With AM05, we obtain for In4N3P in P3m1 a density of states within about 0.2 eV of the Fermi energy of 0.088 states/eV per atom.

With BEEF-vdW, we obtain for AlMn$_{2}$B$_{2}$ MAB phase (+2% equibiaxial strain in (001)) a density of states within about 0.2 eV of the Fermi energy of 0.500 states/eV per atom, a degree of spin polarisation around E$_{F}$ of 23.95 %, a maximum spin magnetic moment on a single atom of 0.467 μB, a ΔE vs. the undeformed cell of 11.41 meV atom⁻¹ and a mean biaxial stress (tension positive) of 9.766 GPa. Experimentally, unstrained AlMn2B2 (Cmmm) has an ordered moment of 0.71 μB (for Mn, at 1.6 K, by neutron diffraction).

With r2SCAN+SOC, we obtain for GaZn$_{2}$Au in P4/mmm, #123 a density of states within about 0.2 eV of the Fermi energy of 0.269 states/eV per atom.

With r²SCAN, we obtain for AuLa$_{3}$N$_{3}$ in P4/mmm, #123 a density of states within about 0.2 eV of the Fermi energy of 0.249 states/eV per atom.

With r²SCAN, we obtain for PtAg4Sn in C2/m (remark: doubtful) a density of states within about 0.2 eV of the Fermi energy of 0.277 states/eV per atom.

Calculations on SnPt$_{2}$Y in Fm$\bar{3}$m, #225 with r2SCAN-L yield a density of states within about 0.2 eV of the Fermi energy of 0.493 states/eV per atom and a Fermi velocity averaged over the Fermi surface of 7.434 10⁵ m/s.

Calculations on Al$_{7}$Ti in P2/m, #10 with BEEF-vdW (remark: doubtful) yield a density of states within about 0.2 eV of the Fermi energy of 0.519 states/eV per atom.

Calculations on MoNbPd4 in Pmmm with HSE yield a density of states within about 0.2 eV of the Fermi energy of 0.498 states/eV per atom.